Computed values

formula & space group & case & method & remark & calculated electronic band gap [eV] & observed \\
\hline
ordered SnS$_{0.5}$Se$_{0.25}$Te$_{0.25}$ & #160 & - & HSE06 hybrid DFT & - & 0.35 & - \\
MoS$_{2}$Se$_{2}$Te$_{2}$W$_{2}$ & #156 & - & PBEsol+SOC & doubtful & 0.00 & - \\
AuNi$_{2}$Sn$_{4}$ & #166 & P = 2.5 GPa & DFT (PBEsol) & - & 0.00 & - \\
Se$_{3}$Y$_{2}$ & #206 & - & HSE06 hybrid DFT & - & 2.72 & - \\
NaScTe2 & R-3m & - & HSE12 & - & 1.69 & band gap = 1.2 eV (powder, optical absorption) \\
ordered In$_{0.6}$Al$_{0.4}$Sb$_{0.6}$As$_{0.4}$ & #8 & P = 0.5 GPa & PBE0 & - & 1.44 & - \\
BrISn & #62 & +1.5% (001) biaxial strain, out-of-plane dimension fixed & evGW0@PBEsol & - & 3.41 & - \\
N$_{2}$OTaY & #99 & P = 10 GPa & HSE06 hybrid DFT & - & 1.79 & N2OTaY (alloy, Pnma) at ambient pressure: band gap = 2.1 eV (diffuse reflectance) \\
Sc2Se3 & Fddd & +1% biaxial strain in the (001) plane & HSE06 hybrid DFT & - & 1.48 & unstrained Sc2Se3 (Fddd): band gap = 2.13 eV \\
C$_{10}$H$_{8}$ & #14 & P = 0.5 GPa & HSE06+D3 & - & 3.93 & C10H8 (P21/c) at ambient pressure: band gap = 5.0 eV (lower end of the quoted range of measured gaps) \\
Ti2NbVO8F2 & Cm & - & HSE06 hybrid DFT & - & 3.86 & - \\
PtAg & Fd-3m & - & DFT-LDA & - & 0.00 & - \\
C$_{6}$H$_{8}$N$_{2}$O$_{2}$ & #14 & P = 6 GPa & HSE06+D3(BJ) & - & 2.92 & - \\
NiRbSe$_{2}$ & #15 & - & rMGGAC & - & 0.00 & - \\
Ga3AlN3P & R3m & -1.5% biaxial strain in the (0001) plane, other dimensions held & HSE06 hybrid DFT & - & 0.89 & - \\
Ga$_{5}$NP$_{4}$ & #44 & - & HSE06 hybrid DFT & - & 1.11 & - \\
GaRuU & #189 & ε_[0001] = +1.5%, uniaxial & r2SCAN meta-GGA & - & 0.00 & unstrained GaRuU (ZrNiAl type, P-62m): band gap = 0 eV (a metal, no gap) \\
ordered In$_{2.5}$Ga$_{0.5}$Te$_{4}$ & #82 & +3% [001] uniaxial strain, lateral dimensions fixed & r2SCAN meta-GGA & - & 0.00 & - \\
GeMoSi$_{2}$Ti$_{4}$ & #63 & - & HSE06 hybrid DFT & - & 0.00 & - \\
AlLa$_{4}$NO$_{8}$Si & #14 & - & DFT-LDA & - & 3.54 & - \\
As$_{3}$CsHg$_{2}$Mg$_{2}$ & #47 & - & SCAN0 & - & 1.22 & - \\
C$_{2}$W & #166 & - & HSE06 hybrid DFT & - & 0.00 & - \\
FeCoMn & Pnma & -1% uniaxial strain along [010] & HSE12s & - & 0.00 & - \\
C$_{18}$H$_{14}$O$_{2}$S$_{2}$ & #2 & P = 4 GPa & r2SCAN+rVV10 & - & 0.61 & - \\
InMg$_{2}$Pt$_{2}$Zn & #115 & P = 4 GPa & DFT-LDA & - & 0.00 & - \\
Ni$_{4}$Pd$_{2}$WZn & #115 & - & r2SCAN meta-GGA & - & 0.00 & - \\
Al$_{4}$CoNiRu$_{2}$ & #99 & - & rVV10 & - & 0.00 & - \\
BrNTi & #166 & biaxial ε$_{∥}$ = -0.75%, (0001) plane & HSE06+D3(BJ) & - & 1.39 & - \\
Br$_{2}$ClCs$_{2}$INi & #6 & lattice parameters set to Cs$_{2}$PtIClBr$_{2}$ values & HSE06 hybrid DFT & - & 2.76 & - \\
O$_{2}$Pu$_{2}$Te & #164 & - & r2SCAN meta-GGA & doubtful & 0.00 & O2Pu2Te (I4/mmm): band gap = 0.65 eV (resistivity against temperature) \\
Cr$_{4}$TaW$_{4}$ & #139 & biaxial ε$_{∥}$ = +2%, (001) plane & HSE06 hybrid DFT & - & 0.00 & - \\
Al$_{8}$Fe$_{6}$IrPd & #139 & - & PBEsol+DMFT & - & 0.00 & - \\